Simulation summary

With r2SCAN+rVV10, we obtain for Ta$_2$Cr [P4$_2$/mnm, tetragonal] a cell volume per atom of 16.2 Å³/atom.
With rev-vdW-DF2, we obtain for MoS$_5$ [Cmcm, orthorhombic] a cell volume per atom of 20.3 Å³/atom.
Calculations on Ti3Rh2Cd3 [P-62m] with DFT-r2SCAN yield a cell volume per atom of 17.2 Å³/atom.
Calculations on SrRhBi [P21/c] with DFT-r2SCAN yield a cell volume per atom of 27.7 Å³/atom.
Calculations on AgCdGaTe3 [C2221] with DFT-r2SCAN yield a cell volume per atom of 32.1 Å³/atom.
With DFT-r2SCAN, we obtain for VMo$_7$ [P4/mmm, tetragonal] a cell volume per atom of 15.3 Å³/atom.
Calculations on Bi$_2$TiO$_5$ [Cmc2$_1$, orthorhombic] with DFT-r2SCAN yield a cell volume per atom of 15.1 Å³/atom.
Calculations on ordered Hf$_{0.5}$Ti$_{0.5}$C [R$\bar{3}$m, rhombohedral] with DFT-r2SCAN yield a cell volume per atom of 11.3 Å³/atom.
With DFT-r2SCAN, we obtain for VW$_2$MnB$_4$ [Pmm2, orthorhombic] a cell volume per atom of 9.6 Å³/atom.
Calculations on CuAl$_3$As$_2$Se$_2$ [P$\bar{4}$m2, tetragonal] with DFT-r2SCAN yield a cell volume per atom of 22.2 Å³/atom.
With DFT-r2SCAN, we obtain for Nb$_2$AuAl$_3$ [P6$_3$/mmc, hexagonal] a cell volume per atom of 16.0 Å³/atom.
With DFT-r2SCAN, we obtain for Th$_3$Ni$_4$Ge$_4$ [Immm, orthorhombic] a cell volume per atom of 18.5 Å³/atom.
Calculations on V2AlB6 [P6/mmm] with DFT-r2SCAN yield a cell volume per atom of 8.0 Å³/atom.
With r2SCAN+rVV10, we obtain for BiSc$_3$S$_6$ [P2$_1$/m, monoclinic] a cell volume per atom of 20.7 Å³/atom.
Calculations on Hg$_2$W$_2$O$_7$ [P2/c, monoclinic] with DFT-r2SCAN yield a cell volume per atom of 15.2 Å³/atom.
Calculations on Ho$_3$AsS$_2$ [Immm, orthorhombic] with r2SCAN+rVV10 yield a cell volume per atom of 21.4 Å³/atom.
Calculations on Cu2BeSnTe4 [I-42m] with DFT-r2SCAN yield a cell volume per atom of 27.1 Å³/atom.
With r2SCAN+rVV10, we obtain for Sc$_6$S$_5$ [C2/m, monoclinic] a cell volume per atom of 18.5 Å³/atom.
Calculations on ordered Mg$_{0.5}$Zn$_{0.5}$Ag [Fm$\bar{3}$m, cubic] with r2SCAN+rVV10 yield a cell volume per atom of 16.3 Å³/atom. In the lab, it shows a volume of 16.78 Å³/atom (diffraction).
With DFT-r2SCAN, we obtain for Sc$_2$Mo [Cmcm, orthorhombic] a cell volume per atom of 21.1 Å³/atom.
Calculations on Hg$_{12}$Cd$_{11}$TiO$_{24}$ [C2/m, monoclinic] with DFT-r2SCAN yield a cell volume per atom of 16.2 Å³/atom.
Calculations on Al$_2$Sn$_2$O$_7$ [C2/c, monoclinic] with DFT-r2SCAN yield a cell volume per atom of 12.9 Å³/atom.
Calculations on Tc$_3$Sb$_4$ [C2/m, monoclinic] with DFT-r2SCAN yield a cell volume per atom of 21.1 Å³/atom.
With DFT-r2SCAN, we obtain for Nb$_3$Ni$_3$C [Fd$\bar{3}$m, cubic] a cell volume per atom of 12.9 Å³/atom.